rhombohedral VAlO3 in R-3, no. 148
functional: DFT (HSE06)
HSE06 starting-point band gap for G0W0: 2.91 eV

Ba2Ti5O9 in P4/mmm, (001) surface
functional: r²SCAN
surface formation energy: 1.2 J m-2

orthorhombic Fe2KGeN (111) in Cmcm, no. 63
functional: r²SCAN
surface formation energy: 0.8 J m-2

cubic Ir6Ca2B in Fm-3m, no. 225
functional: the RPA on formation and cohesion (on r²SCAN's orbitals)
E_f (RPA): -0.201 eV/atom
RPA atomization energy per atom: 6.00 eV/atom

tetragonal Ga3AgAs2Se2 in P-4m2, no. 115
functional: r²SCAN+rVV10
calculated energy gap: 0.5 eV

B1 scandium monosulphide
functional: LDA
formation enthalpy: -2.1 eV/atom
lab value: formation enthalpy = -413 kJ/mol (powder, 298 K, mass-loss Knudsen effusion)

CsMgCl3 in P63/mmc, (30-31) surface
functional: r²SCAN+rVV10
surface formation energy: 0.3 J m-2

orthorhombic ferrous aluminate in Imma, no. 74
functional: r²SCAN+U
modulus of rigidity: 102 GPa
elastic modulus: 264 GPa
lab value: FeAl2O4 (spinel, Fd-3m): shear modulus = 83.95 GPa (298 K, Hill average from single-crystal constants, ultrasonic pulse)

rock-salt tin(II) selenide
functional: r²SCAN+rVV10
formation enthalpy: -0.4 eV/atom
lab value: SnSe (Pnma): formation enthalpy = -89.96 kJ/mol

monoclinic Nb10C7 in C2/m, no. 12
functional: r²SCAN
formation enthalpy: -0.6 eV/atom

RbVBr3 in P63/mmc
functional: PBEsol with ACBN0's U's
average p-shell U value of the most electronegative anion from the ACBN0 functional: 5.6 eV

orthorhombic MoBr2Cl2 in Immm, no. 71
functional: r²SCAN+D4
net magnetic moment μ: 0.2 μB/atom